{"formula": "kesterite CZTS", "experiment": "a = 5.436, c = 10.835 Å (powder XRD), density = 4.61 g/cm³ (tetragonal)", "xc": "r2SCAN", "lattice constant a [Å]": 5.413, "c-axis length [Å]": 10.82, "mass density [g/cm³]": 4.604, "average nearest-neighbor distance [Å]": 2.322}
{"formula": "C5H12N2S", "sg": "P2_1/c, #14", "case": "at 1 gigapascals", "experiment": "C5H12N2S (P21/c) at ambient pressure: volume = 9.82 Å³/atom (293 K, diffraction)", "xc": "r2SCAN+D4", "V/N [Å³/atom]": 8}